compound; symmetry; theory; formation energy [eV/atom]; lab value
MnP-type platinum monosilicide; -; PBEsol; -0.7; formation enthalpy -120 kJ/mol (298.15 K)
AlH3 (aluminium hydride); No. 167; HSE06; 0.0; formation enthalpy -9.899 kJ/mol (powder, DSC)
spinel mercury thioindate; -; MS2; -0.5; -
YGG (YGG); -; r²SCAN+rVV10; -2.9; -